Formula  Symmetry  Case  measured  Functional  Result
D1a WNi4  -  cell parameters taken from MnNi4  -  BEEF-vdW  calculated band gap 0.00 eV
Ag6CdIn  P4/mmm  -  -  LDA  volume 16.9 Å³/atom
Sr2Fe3O5  Cmmm  -  -  LDA  magnetic moment 0.98 μB/atom
LiCdPS4  I-4  -  -  HSE06  volume 23.7 Å³/atom
Ru4Ni  I4/m  -  -  PBEsol  formation energy 0.31 eV/atom
C5P4  R3c  -  -  HSE06+D3(BJ)  volume 20.4 Å³/atom
PdNiCuSn  Pmmm  -  -  PBEsol  bulk modulus 169 GPa
Sr2CdSeO6  Fm-3m  -  -  BEEF-vdW  volume 13.5 Å³/atom
Mo2GaC  R-3m  -  Mo2GaC (P63/mmc): density = 8.79 g/cm³ (theoretical density from lattice parameters)  r²SCAN  density 8.430 g/cm³; mean distance to the nearest neighbour 2.280 Å; lattice constant a 3.051 Å; lattice constant c 20.06 Å; mean distance from the Mo site to its 3 nearest neighbours 2.102 Å
SrCa5Te6  C2/m  -  -  PBEsol  volume 32.1 Å³/atom
alpha-KrF2  I4/mmm  -  a = 4.179, c = 6.489 Å (single crystal, 148 K, single-crystal X-ray diffraction); KrF2 (solid): density = 3.24 g/cm³  r2SCAN+D3(BJ)  density 3.692 g/cm³; mean distance to the nearest neighbour 1.902 Å; lattice constant c 6.494 Å; shortest distance from Kr to another atom 1.902 Å
MgO  R3m  -  MgO (periclase, Fm-3m): density = 3.58 g/cm³ (298 K)  r²SCAN  lattice constant a 3.251 Å; lattice constant c 23.20 Å; density 2.836 g/cm³; mean distance to the nearest neighbour 1.970 Å
LiNa2AgO2  I4/mmm  -  -  HSE06  calculated band gap 3.25 eV
CoPtTi2Si4  Pm  cell parameters taken from CoPtNi2Si4  -  r2SCAN+rVV10  density of states within about 0.2 eV of the Fermi level 0.551 states/eV per atom
TaNbCr4Mo2  P-4m2  -  -  r²SCAN  density of states within about 0.2 eV of the Fermi level 0.539 states/eV per atom
NiAlAsSe  R3m  -  -  PBEsol  density 4.943 g/cm³; mean distance to the nearest neighbour 2.339 Å; lattice constant a 3.951 Å; lattice constant c 17.86 Å; mean distance from the Ni site to its 4 nearest neighbours 2.310 Å